{"formula": "Ba3Te4O11", "sg": "P-1", "xc": "DFT (r2SCAN)", "bulk over shear modulus": 1.88, "longitudinal sound speed [km/s]": 3.24, "transverse sound speed [km/s]": 1.81, "mean sound speed [km/s]": 2.01, "Debye temperature [K]": 226, "minimum lattice thermal conductivity [W/(m K)]": 0.54}
{"formula": "HgKSbTe3", "sg": "Cmc21", "xc": "r2SCAN+rVV10", "electrons per atom (filled shells, Sb 5p)": 2.7, "electrons per atom (filled shells, Te 5s)": 1.9, "band centre from the valence band top (filled shells, Te 5s) [eV]": -10.91, "electrons per atom (filled shells, Te 5p)": 4.6, "band centre from the valence band top (filled shells, Te 5p) [eV]": -2.21}
{"formula": "GaInRh2Mg2Li2", "sg": "P-4m2", "xc": "DFT (r2SCAN)", "plasma frequency [eV]": 6.64, "rms Fermi velocity [×10⁵ m/s]": 7.91, "resistivity times mean free path [×10⁻¹⁶ Ω m²]": 9.44, "lowest plasma frequency [eV]": 6.53, "highest plasma frequency [eV]": 6.69, "resistivity times mean free path along best axis [×10⁻¹⁶ Ω m²]": 9.23}
{"formula": "Ni3Mg9Ca", "sg": "C2/m", "xc": "DFT (r2SCAN)", "colour CIELAB (L*)": 87, "colour CIELAB (a*)": -2, "colour CIELAB (b*)": -2, "colour CIELAB (C*)": 3}
{"formula": "Pt7Co", "sg": "Fm-3m", "xc": "DFT (r2SCAN)", "mean Bader charge (Co) [e]": 0.81, "mean Bader charge (Pt) [e]": -0.12}
{"formula": "Sc2DyRb3Te6", "sg": "C2/m", "xc": "r2SCAN+rVV10", "electrons per atom (filled shells, Rb 4p)": 6.0, "band centre from the valence band top (filled shells, Rb 4p) [eV]": -11.50, "electrons per atom (filled shells, Dy 5d)": 1.9, "electrons per atom (filled shells, Sc 3d)": 1.6, "electrons per atom (filled shells, Te 5s)": 1.8, "band centre from the valence band top (filled shells, Te 5s) [eV]": -10.30}
{"formula": "ferroelectric LiNbO3", "sg": "R3c", "xc": "DFT (r2SCAN)", "field gradient Vzz (Li) [×10²¹ V/m²]": 0.057, "field gradient's asymmetry (Li)": 0.00, "quadrupole coupling size (Li) [MHz]": 0.055, "highest NQR line (Li) [MHz]": 0.028, "field gradient Vzz (Nb) [×10²¹ V/m²]": 3.25, "field gradient's asymmetry (Nb)": 0.00, "experiment": "quadrupole coupling = 0.0552 MHz (for Li, for ⁷Li)"}
{"formula": "TaRb2CsPo4", "sg": "I-42m", "xc": "r2SCAN+rVV10", "field gradient Vzz (Cs) [×10²¹ V/m²]": -8.62, "field gradient's asymmetry (Cs)": 0.00, "quadrupole coupling size (Cs) [MHz]": 0.715, "highest NQR line (Cs) [MHz]": 0.153, "field gradient Vzz (Rb) [×10²¹ V/m²]": -4.93, "field gradient's asymmetry (Rb)": 0.21}
{"formula": "Hf2ScSb", "sg": "Cmcm", "xc": "DFT (r2SCAN)", "bulk modulus [GPa]": 94}
{"formula": "Ag2Y2La", "sg": "Cmcm", "xc": "DFT (r2SCAN)", "nearest neighbours (Y–Ag) [Å]": 3.04, "nearest neighbours (La–Ag) [Å]": 3.26}
{"formula": "AuPtPd2", "sg": "R-3m", "xc": "DFT (r2SCAN)", "bulk modulus [GPa]": 193}
{"formula": "Cs3Sn2S2O8Cl3", "sg": "C2/m", "xc": "DFT (r2SCAN)", "mean electron mass [m_e]": 1.60}
{"formula": "Pu2NaCs3Br9", "sg": "P-3m1", "xc": "r2SCAN+U", "mean Bader charge (Cs) [e]": 0.89, "mean Bader charge (Na) [e]": 0.87, "mean Bader charge (Pu) [e]": 1.73, "mean Bader charge (Br) [e]": -0.78}
{"formula": "NaCaBiBr6", "sg": "P-31c", "xc": "r2SCAN+rVV10", "energy above hull [meV/atom]": 7, "cohesive energy [eV/atom]": 3.17, "density [g/cm³]": 4.27, "formation energy with spin-orbit coupling [eV/atom]": -1.481}
{"formula": "Ba3SeO6", "sg": "R-3", "xc": "DFT (r2SCAN)", "bulk over shear modulus": 4.18, "longitudinal sound speed [km/s]": 4.77, "transverse sound speed [km/s]": 2.03, "mean sound speed [km/s]": 2.30, "Debye temperature [K]": 272, "minimum lattice thermal conductivity [W/(m K)]": 0.78}
{"formula": "Al2Ga9Ca3", "sg": "Immm", "xc": "DFT (r2SCAN)", "states at the Fermi level per eV per atom of its element (Ca 3d)": 0.30, "states at the Fermi level per eV per atom of its element (Ga 4s)": 0.070, "states at the Fermi level per eV per atom of its element (Ga 4p)": 0.25, "states at the Fermi level per eV per atom of its element (Al 3p)": 0.22}
{"formula": "Ga4RhCa", "sg": "Pmma", "xc": "DFT (r2SCAN)", "energy of formation [eV/atom]": -0.58}
{"formula": "Bi3B7O12", "sg": "P-1", "xc": "DFT (r2SCAN)", "calculated least direct gap with spin-orbit coupling [eV]": 0.35}
{"formula": "CsNi2F6", "sg": "Fd-3m", "xc": "r2SCAN+U", "field gradient's asymmetry (F)": 0.26}
{"formula": "Ag2MgHgCl6", "sg": "R3", "xc": "DFT (r2SCAN)", "electron density of states mass [m_e]": 0.41, "effective density of conduction states at 300 K [per cm³]": 6.6e+18, "distance to the next conduction band [eV]": 2.41, "hole mass [m_e]": 4.2, "hole density of states mass [m_e]": 7.7, "effective density of valence states at 300 K [per cm³]": 5.3e+20}
{"formula": "Pd5Ti3", "sg": "Ibam", "xc": "DFT (r2SCAN)", "plasma frequency [eV]": 2.56, "rms Fermi velocity [×10⁵ m/s]": 2.39, "resistivity times mean free path [×10⁻¹⁶ Ω m²]": 19.6, "lowest plasma frequency [eV]": 2.30, "highest plasma frequency [eV]": 2.99, "resistivity times mean free path along best axis [×10⁻¹⁶ Ω m²]": 14.1}
{"formula": "Sn2Ta5Ti", "sg": "P-4m2", "xc": "DFT (r2SCAN)", "net moment [μB/atom]": 0.00}
{"formula": "Hf6SnBi", "sg": "Pm-3", "xc": "DFT (r2SCAN)", "energy of formation [eV/atom]": -0.15}
{"formula": "C4H4O4Pb", "sg": "P21/c", "xc": "r2SCAN+rVV10", "electron mass (along b) [m_e]": 0.68, "electron mass (at 3° from c) [m_e]": 2.2, "electron mass (at 3° from the normal to the bc plane) [m_e]": 29}
{"formula": "OsSr3LiO6", "sg": "R-3c", "case": "Os-189 Mossbauer data", "xc": "DFT (r2SCAN)", "isomer shift against a source of ¹⁸⁹Ir (Os) [mm/s]": -0.25}
{"formula": "Pb3TlCa4", "sg": "P4/mmm", "xc": "DFT (r2SCAN)", "permittivity at 633 nm (ε1)": -10, "permittivity at 633 nm (ε2)": 4.6}
{"formula": "HfPuLiS4", "sg": "Imma", "xc": "DFT (r2SCAN)", "electron density of states mass [m_e]": 0.25, "effective density of conduction states at 300 K [per cm³]": 3.2e+18, "distance to the next conduction band of its spin [eV]": 0.16, "distance to the conduction bottom of the other spin [eV]": 0.19, "hole mass [m_e]": 5.9, "hole density of states mass [m_e]": 2.1}
{"formula": "ZrGa2I4Br2", "sg": "C2/m", "xc": "r2SCAN+rVV10", "quadrupole coupling size (Zr) [MHz]": 18.8, "highest NQR line (Zr) [MHz]": 5.61, "field gradient Vzz (I) [×10²¹ V/m²]": -17.9, "field gradient's asymmetry (I)": 0.24, "quadrupole coupling size (I) [MHz]": 297, "highest NQR line (I) [MHz]": 88.1}
{"formula": "Cs3Mo2Cl9", "sg": "P63/mmc", "xc": "r2SCAN+U+rVV10", "hole mass (in the ab plane) [m_e]": 4.4}
{"formula": "SnBe2GeP4", "sg": "I-4", "xc": "DFT (r2SCAN)", "elastic constant (C11) [GPa]": 145, "elastic constant (C12) [GPa]": 54.3, "elastic constant (C13) [GPa]": 53.2, "elastic constant (C33) [GPa]": 147, "elastic constant (C44) [GPa]": 74.4, "elastic constant (C66) [GPa]": 75.7}
{"formula": "CuLaSrS3", "sg": "Cmcm", "xc": "DFT (r2SCAN)", "volume [Å³/atom]": 23.8}
{"formula": "Al12NiCr", "sg": "Amm2", "xc": "DFT (r2SCAN)", "mean Bader basin volume (Cr) [Å³]": 23.8, "mean Bader basin volume (Ni) [Å³]": 27.1, "mean Bader basin volume (Al) [Å³]": 13.4}